Simulation summary

1. LiAg3Pd2H4 in Amm2: PET-MAD-S 1.6 (machine-learned potential) average volume per atom 11.2 Å^3/atom
2. SnBiSbTe$_4$ in R3m: rev-vdW-DF2 calculated band gap 0.22 eV
3. ordered In$_{0.5}$Ga$_{0.5}$As in P3m1, (11$\bar{2}$0) surface, 6.3 Å thick film: PBE+D3(BJ) (remark: doubtful: it includes the strain energy of another functional's geometry) surface formation energy 0.63 J m⁻²
4. Li$_3$PS$_4$ in I$\bar{4}$2m, (100) surface, 11.2 Å thick film: GGA-PBE surface formation energy 0.43 J m⁻²
5. W2C in P-31m, F substituting for C (site 2 of 2), 1 in 9: GGA-PBE density of states within about 0.4 eV of the Fermi energy 0.501 states/eV per atom
6. ordered Cd$_{0.5}$Zn$_{0.5}$Se in R3m: Stillinger-Weber (force field) average volume per atom 25.1 Å^3/atom
7. ScNbC$_2$ in R$\bar{3}$m, (11$\bar{2}$0) surface, 4.8 Å thick film: GGA-PBEsol density of states within about 0.2 eV of the Fermi energy 0.490 states/eV per atom
8. ordered Ge$_{0.25}$Si$_{0.75}$ in P3m1: GGA-PBE length of lattice vector a 3.903 Å, lattice parameter c 19.36 Å
9. ScNbSi2 in Pmc21, (010) surface, 5.2 Å film: LDA WF 3.84 eV
10. Ti$_2$SiGeO$_8$ in Immm, Er-on-Ti substitution ($\mathrm{Er_{Ti}}$), on 1 of 6 sublattice sites: GGA-PBEsol length of lattice vector a 5.755 Å, length of lattice vector b 6.345 Å, lattice parameter c 6.423 Å, average bond length at the dopant site (6 nearest neighbors) 2.102 Å, volume change per atom 2.898 %
11. BN in P$\bar{6}$m2, neutral N vacancy ($\mathrm{V_{N}}$) (site 2 of 2), simulation box of 36 atoms: r²SCAN calculated maximum gap around the Fermi energy 2.957 eV, calculated E$_{LUMO}$ − E$_{HOMO}$ 0.576 eV; vs measured: undoped BN (P-6m2): optical gap 6.04 eV (deep-UV cryogenic micro-photoluminescence of the exciton)
12. Ga4Al2SbAs5 in Cm: PET-OMAD-S (machine-learned potential) formation energy per atom -0.30 eV atom⁻¹
13. Ag$_2$CoSn in F$\bar{4}$3m, (110) surface, 4.5 Å thick film: PET-OMat-S (machine-learned potential) surface formation energy 0.64 J m⁻²
14. ordered Cd$_{0.5}$Zn$_{0.5}$O in P$\bar{4}$m2: SevenNet-0 (machine-learned potential) average volume per atom 14.6 Å^3/atom
15. Sn2GeSi5 in Pm: MACE-MPA-0 (machine-learned potential) bulk modulus 74 GPa
16. GaAlN2 in R-3m: GGA-PBE length of lattice vector a 2.951 Å, lattice parameter c 14.46 Å, mass density 5.696 g/cm3, mean nearest-neighbor separation 2.071 Å, mean Al–neighbor distance (6 nearest neighbors) 2.055 Å